First-principles data

AgCu₃Na₄Pt₄ [C2/m] by r2SCAN => shear modulus 43 GPa, Young's modulus 112 GPa
LiO₆PrSi₂ [C2/c], (001)-oriented surface by r2SCAN => surface energy 1.03 J/m²
Ag₂GeF₆ (silver hexafluorogermanate) [P321] by HSE06 => calculated least direct gap 4.13 eV, calculated band gap with spin-orbit coupling 3.98 eV, density 4.64 g/cm³, energy above competing phases 5 meV/atom
ReSi₄W₇ [P4/mmm], (001)-oriented surface by r2SCAN => adsorption energy of whole H2O in r2SCAN -0.65 eV
Al₄Rb₅Si₄ [Cmmm] by PBEsol => density 2.09 g/cm³, energy above competing phases 23 meV/atom, states at Fermi level 0.32 per eV per atom
Si₂Ti₃ [P6₃mc] by r2SCAN => shear modulus 99 GPa, Young's modulus 242 GPa
Ac₄PoTe₅ [Pmc2₁] by HSE06 => calculated band gap 0.91 eV
AgGa₅Te₈ [P4̄2m], (001)-oriented surface by HSE06, as a correction to r2SCAN+rVV10 => ionisation energy by HSE06 5.03 eV, electron affinity by HSE06 at the most stable face 4.03 eV
La₂O₆W [P2₁2₁2₁] by r2SCAN+U => volume 14.9 Å³ per atom [lab value: La2O6W (Pmn21): volume 15.04 Å³/atom (298 K, diffraction)]
VW4Ge3 [I4/mcm], (100) surface by r2SCAN => work function 4.23 eV
Zr4GeTa2O14 [C2/c] by r2SCAN => bulk modulus 158 GPa
Ag₂HfO₃ [P6₃/mcm] by r2SCAN => volume 15.1 Å³ per atom
Ca2Pd2Ge3 [Cmcm] by r2SCAN => bulk modulus 87 GPa
TiTe₃ (titanium tritelluride) [P2₁/m] by vdW-DF-cx => net magnetic moment 0.00 μB per atom
SrN₂ (strontium diazenide) [I4/mmm] by r2SCAN => shear modulus 38 GPa, Young's modulus 98 GPa
Ba₄O₇ [I4/mmm] by r2SCAN => shear modulus 38 GPa, Young's modulus 97 GPa
GdMg₆NO₁₁Sr₅ [P1̄] by r2SCAN => volume 13.2 Å³ per atom
Al₂CuLiSe₄ [P222₁] by HSE06 => calculated band gap 2.93 eV
Nb₂₂S₆Se₅ [C2/m] by r2SCAN => density 7.29 g/cm³, energy above competing phases 48 meV/atom, cohesive energy 5.88 eV/atom, states at Fermi level 0.49 per eV per atom
Pt9ZnAl17 [I-4m2], (411) surface by r2SCAN => surface energy 1.45 J/m²
alluaudite-type In₂Na₃O₁₂P₃ by r2SCAN => bulk modulus 89 GPa
Rh₃Y [R3̄m], (011̄2)-oriented surface by r2SCAN => work function 4.07 eV
Ta3C [P63/mmc] by r2SCAN => formation energy -0.36 eV per atom
Hf3SiO8 [P-43m], interstitial Na by the study of a defect (r2SCAN, against HSE06's band edges, with one trapped carrier's self-interaction removed) => defect's formation energy in mid-gap, under the growth that favours it 2.42 eV, mid-gap cost of interstitial Na from its element 1.57 eV
ordered Ga₁.₅Al₀.₅O₃ [R3̄] by HSE06 => calculated band gap 5.31 eV [lab value: Ga1.5Al0.5O3 (alloy, monoclinic beta, C2/m): band gap 5.15 eV (film, XPS energy loss onset)]
Ca₂MgO₆Te [R3] by HSE06 => formation energy -2.32 eV per atom
Cu₃O₆W [Pa3̄] by r2SCAN => density 6.66 g/cm³, energy above competing phases 32 meV/atom, cohesive energy 5.01 eV/atom [lab value: density 6620 kg/m³]
Cu₁₆Zn₃Zr₅ [P4̄3m], (100)-oriented surface by r2SCAN => surface energy 1.69 J/m²
BiGd₁₅O₂₄ [R3] by HSE06 => calculated least direct gap 4.50 eV
KBa4Sr3Ir4Ta4O24 [P-43m], neutral O vacancy, O-rich by r2SCAN => formation energy 4.37 eV
BiSc3Ti5O16 [C2/m] by r2SCAN => electronic permittivity 5.22, lowest optical vibration at Γ -81 cm⁻¹, highest vibration at Γ, with the longitudinal shift 849 cm⁻¹
half-Heusler RuTeZr, (110)-oriented surface by r2SCAN (remark: on (110), next to Ru and Zr) => energy of CH4's fragments side by side in r2SCAN -0.35 eV